| compound | space group | case | lab value | method | remark | result |
|---|---|---|---|---|---|---|
| MoVS2Se2 | No. 187 | +2.4% (0001) biaxial strain | - | DFT-LDA | - | net moment 0.0 μB per atom |
| yttrium lutetium aluminum oxide (YLuAl2O6) | No. 164 | - | - | mBJ | - | calculated band gap 5.6 eV |
| SnPbO2 | Cm | - | - | HSE06 hybrid DFT | - | calculated band gap 2.1 eV |
| LaBiGa2O6 | I-42m | - | - | HSE06@PBE | - | calculated band gap 3.7 eV |
| titanium niobium oxide (TiNbO4) | No. 51 | [010] axis strained uniaxially by -2.25% | - | MACE-MPA-0 (machine-learned potential) | - | energy relative to the unstrained cell 1.282 meV/atom; uniaxial stress, positive in tension -0.940 GPa |
| titanium tin selenide (TiSnSe4) | No. 10 | - | - | PBE+D3(BJ) | - | density 5.710 g/cm³; mean distance to the nearest neighbour 2.595 Å; lattice constant a 5.850 Å; lattice constant b 3.637 Å; lattice constant c 6.595 Å; β of the conventional cell 90.20 ° |
| magnesium cadmium zinc selenide (Mg2CdZnSe4) | No. 123 | - | - | r2SCAN meta-GGA | - | lattice constant a 5.502 Å; lattice constant c 5.510 Å; density 5.399 g/cm³; mean distance to the nearest neighbour 2.751 Å; shortest distance from Se to its first shell of neighbours 2.751 Å; longest distance from Se to its first shell of neighbours 2.755 Å |
| HfTe2 | P-3m1 | - | - | rev-vdW-DF2 | without LO-TO splitting | top optical phonon 170 cm⁻¹ |
| romarchite (tin monoxide) | - | +2% (001) biaxial strain | - | r2SCAN+D3(BJ) | - | strain normal to the (001) plane -1.397 % |
| titanium niobium nitride (Ti2NbN3) | No. 139 | +2.25% (001) biaxial strain | - | PET-OMat-S (machine-learned potential) | - | volume 10 Å³ per atom |
| barium bismuth cobalt oxide (BaBi2Co2O7) | No. 5 | - | - | PBE+U | - | lattice constant a 10.18 Å; lattice constant b 5.425 Å; lattice constant c 8.541 Å; β of the conventional cell 113.8 ° |
| fcc gold | - | - | volume = 16.96 Å³/atom (diffraction) | PET-MAD-S 1.6 (machine-learned potential) | - | volume 18 Å³ per atom |
| iridium palladium nickel silicide (IrPd2Ni5Si8) | No. 6 | - | - | DFT (PBE) | - | volume 13 Å³ per atom |
| cadmium telluride | No. 194 | - | CdTe (F-43m): shear modulus = 13.9 GPa (polycrystal); CdTe (zincblende, F-43m): Young's modulus = 37 GPa | revPBE | - | density of states within about 0.2 eV of the Fermi level 0.193 states/eV per atom; mean Fermi velocity 4.044 10⁵ m/s; shear modulus (Hill average) 6.19 GPa; Young's modulus (Hill average) 17.72 GPa; elastic constant C11 55.53 GPa; elastic constant C12 40.75 GPa |
| NiAs-type SnCu | - | - | - | DFT-LDA | - | density of states within about 0.2 eV of the Fermi level 0.313 states/eV per atom; mean Fermi velocity 11.97 10⁵ m/s |
| strontium lead zirconium oxide (SrPbZr2O6) | No. 25 | [010] axis strained uniaxially by +0.5% | - | DFT (PBEsol) | - | calculated smallest direct gap 3.366 eV |